[r2SCAN] ZnAg5Mg4(110) surface in P4/mmm, No. 123, film 4.6 angstroms in thickness: average nearest-neighbor distance = 2.778 Å, extent of the slab's atomic coordinates along the surface normal = 2.721 Å, shortest interatomic distance = 2.749 Å
[PBEsol+DMFT] Ta2Co in I4/mcm, In substituting for Ta, 1 in 16: largest lasting magnetic moment of any d shell in the paramagnetic regime = 0.088 μ_B, largest instantaneous d-electron local moment = 1.439 μ_B
[r2SCAN] Al7Ag in R-3m, No. 166: cell length a = 2.856 Å, unit cell dimension c = 54.70 Å
[HSE06] A15 PtNb3 in Pm-3n, No. 223, tungsten substitutional on niobium (W_{Nb}), site fraction 1/24 (remark: doubtful: it includes the strain energy of another functional's geometry): substitution energy E_sub = 0.80 eV
[r²SCAN+SOC] Nb2Ta(001) surface in I4/mmm, No. 139, film 4.9 angstroms in thickness: density of states within about 0.2 eV of the Fermi energy = 0.886 states/eV per atom
[HSE06] Cd7MgSe3Te5 in Cm, No. 8: calculated width of the largest electronic gap close to E_F = 1.520 eV, calculated HOMO-LUMO energy gap ΔE_HL = 1.520 eV
[PBEsol] Pd2B in Pnnm, No. 58, germanium substitutional on palladium (Ge_{Pd}), site fraction 1/16: density of states within about 0.4 eV of the Fermi energy = 0.260 states/eV per atom
[MACE-MPA-0 (machine-learned potential)] SnInAuZr in Pmmm, No. 47, neutral zirconium monovacancy (V_{Zr}), 32-atom supercell, referenced to the pure elements: defect formation enthalpy ΔH_f = 1.15 eV
[SevenNet-l3i5 (machine-learned potential)] CaMgCu in P4/nmm, neutral C interstitial, 48-atom cell, from the pure elements: defect formation enthalpy ΔH_f = 1.17 eV
[PBEsol] Sc2HfIr2 in P-3m1: lowest optical phonon frequency at Γ (imaginary shown as negative) = 122.2 cm^-1
[r2SCAN] TaNb3Co2Si4 in C2: calculated band-gap energy = 0.00 eV
[LDA] YbAuSb, (10-10) film, about 8 Å thick: work function = 4.65 eV
[LDA+U] CuSrO4 in P-1, No. 2 (remark: doubtful): hole conductivity effective mass (directional harmonic mean) = 2.638 m_e
[LDA] TaCrC2(110) surface in P4/mmm, No. 123, film 8.6 angstroms in thickness (remark: doubtful: it includes the strain energy of another functional's geometry): E_surf = 1.66 J/m2
[N12-SX] Pt3SeS5 in Cm, No. 8, two-dimensional (2D) nanosheet, 1 monolayer (remark: doubtful): VBM depth below vacuum = 6.57 eV
[HSE03] Al5P2Sb3 in R3m: calculated band-gap energy = 0.85 eV
[PET-OMat-S (machine-learned potential)] MoNiO4(110) surface in Cmcm, No. 63, film 14.1 angstroms in thickness: E_surf = 2.31 J/m2
[PBEsol] MoWTi2C4(010) surface in C2/m, No. 12, film 7.6 angstroms in thickness: density of states within about 0.2 eV of the Fermi energy = 0.537 states/eV per atom
[HSE06] Nb2VMo in F-43m: density of states within about 0.2 eV of the Fermi energy = 0.975 states/eV per atom, average band velocity magnitude at E_F = 5.790 10⁵ m/s
[mBEEF] Ca2BaP2 in P-3m1, No. 164, neutral calcium monovacancy (V_{Ca}), supercell of 45 atoms: total magnetization of the cell = 2 μ_B, maximum local spin moment = 0.221 μ_B
[MACE-MPA-0 (machine-learned potential)] Ru5Y6Mg in Immm, No. 71: G_H = 45.89 GPa, polycrystalline Young's modulus (Hill) = 118.5 GPa, Hill-averaged Poisson ratio = 0.291, longitudinal sound velocity v_l (polycrystalline) = 4.680 km/s, polycrystalline transverse sound velocity = 2.542 km/s, Debye characteristic temperature from elastic data = 307.5 K
[MACE-MPA-0 (machine-learned potential)] ScRhGa5 in P4/mmm, Pd substituting for Rh, 1 in 4: substitution energy E_sub = 0.50 eV
[HSE06] Rh2IrTa3(101) surface in P4/mmm, No. 123, film 5.5 angstroms in thickness (remark: doubtful: it includes the strain energy of another functional's geometry): E_surf = 2.90 J/m2
[LDA] Al5PdY3 in P31m, No. 157, neutral aluminum monovacancy (V_{Al}) (6-fold site), supercell of 27 atoms: density of states within about 0.4 eV of the Fermi energy = 0.450 states/eV per atom
[HSE06] Mo5WTa6 in Immm, No. 71, scandium substitutional on tantalum (Sc_{Ta}) (next to 7 Mo and 1 W), doped with 8.33% scandium: density of states within about 0.4 eV of the Fermi energy = 0.733 states/eV per atom
[HSEsol] NiRh3 in Pmmm, No. 47: density of states within about 0.2 eV of the Fermi energy = 0.982 states/eV per atom, average band velocity magnitude at E_F = 4.234 10⁵ m/s
[HSE12s] ScGdGe(100) surface in I4/mmm, No. 139, film 6.3 angstroms in thickness (remark: doubtful: it includes the strain energy of another functional's geometry): E_surf = 1.36 J/m2
[r2SCAN] GaInSc3N5 in Imm2, No. 44: cell length a = 3.163 Å, cell length b = 4.525 Å, unit cell dimension c = 15.77 Å
[vdW-DF-cx] Ir2SrBaO6 in P3m1, No. 156 (remark: doubtful: it includes the strain energy of another functional's geometry): formation energy from the elements = -1.87 eV atom⁻¹
[PBEsol] monoclinic CsSnCl3 in P21/c, (001) surface, 23.0 Å film: electron affinity χ = 3.27 eV [measured: CsSnCl3 (Pm-3m): electron affinity 3.47 eV (film, IPES aligned with DFT DOS)]
[PET-OMat-S (machine-learned potential)] Ru4NbY3(110) surface in P4/mmm, No. 123, film 6.9 angstroms in thickness: E_surf = 1.57 J/m2
[PBEsol] AlGa4Fe in I4/mcm, No. 140, indium substitutional on aluminum (In_{Al}), site fraction 1/4: substitution energy E_sub = 0.89 eV